First-principles data

Calculations on VTl$_{5}$O$_{4}$ in Pmn2$_{1}$, No. 31 with PBE+U yield a net magnetization of 0.00 μ_B/atom. Calculations on GaSc$_{2}$Y$_{3}$N$_{6}$ in P3m1, No. 156 with PET-OMAD-S (machine-learned potential) yield a lowest optical-branch frequency at the BZ center (negative for an imaginary mode) of 69.78 cm-1. Calculations on AlInN$_{2}$ in P3m1, No. 156 (+0.5% isotropic strain within the (0001) plane) with GGA-PBE yield a perpendicular strain ε$_{⊥}$ along the (0001) normal of -0.274 %. Calculations on ZnSnO$_{2}$ in Cm, No. 8 (under 12 GPa pressure) with LDA yield an enthalpy relative to the R$\bar{3}$m phase of -98.78 meV per atom. Calculations on CoAl (cobalt monoaluminide) in R$\bar{3}$m, No. 166 (-0.5% isotropic strain within the (0001) plane) with MEAM (force field) yield a strain energy E$_{s}$ of 0.288 meV per atom and an average in-plane stress (σ$_{xx}$ + σ$_{yy}$)/2 (tensile > 0) of -0.692 GPa. Calculations on rocksalt lanthanum monoarsenide with GGA-PBE yield a B$_{0}$ of 66 GPa. In experiments on it, the bulk modulus is 92 GPa. Calculations on MoB2 in P63/mmc with PW91 yield an electronic density of states near the Fermi level (within about 0.4 eV) of 0.293 states/eV per atom. With GGA-PBE, we obtain for B3NP2 in P3m1 (+0.75% uniaxial strain along [11-20]) a V/N of 9.9 A^3/atom. With MACE-MPA-0 (machine-learned potential), we obtain for GaAl3N4 in Pm (Pm order with 33% unlike pairs) a V/N of 10.9 A^3/atom. Calculations on Sn$_{8}$PtPd in C222, No. 21 with GGA-PBE yield an electronic density of states near the Fermi level (within about 0.2 eV) of 0.410 states/eV per atom. With SevenNet-l3i5 (machine-learned potential), we obtain for AlSc$_{4}$N$_{5}$ in I4/mmm, No. 139 a B$_{0}$ of 208 GPa. Calculations on Cd$_{2}$Pd in I4/mcm, No. 140 with GGA-PBEsol (remark: doubtful) yield an electronic density of states near the Fermi level (within about 0.2 eV) of 0.258 states/eV per atom. With GGA-PBEsol, we obtain for Sn$_{4}$Ge$_{3}$C in P$\bar{4}$3m, No. 215 (uniaxial [111] strain of +1.2%) a V/N of 25.0 A^3/atom. With HSE06@PBE, we obtain for AlOCl in Pmmn a calculated electronic band gap of 7.27 eV. With rev-vdW-DF2, we obtain for LiInTe$_{2}$ (lithium indium ditelluride) in P$\bar{4}$m2, No. 115 a hole effective mass (harmonic mean over directions) of 0.284 m_0. With PET-OMat-S (machine-learned potential), we obtain for trigonal trimagnesium dibismuthide a single-crystal elastic constant C44 of 13.55 GPa, a Voigt-Reuss-Hill Poisson ratio ν$_{VRH}$ of 0.355, a longitudinal wave velocity of the polycrystalline aggregate of 3.112 km s⁻¹, a v$_{t}$ (polycrystal) of 1.475 km s⁻¹ and a Debye temperature from elastic constants of 161.5 K. In experiments on Mg3Bi2 (P-3m1), the longitudinal speed of sound is 3.12 km/s (polycrystal, resonant ultrasound spectroscopy), the transverse speed of sound is 1.522 km/s (polycrystal, resonant ultrasound spectroscopy) and the Debye temperature is 175 K (single crystal, calorimetric, T^3 term of low-temperature heat capacity).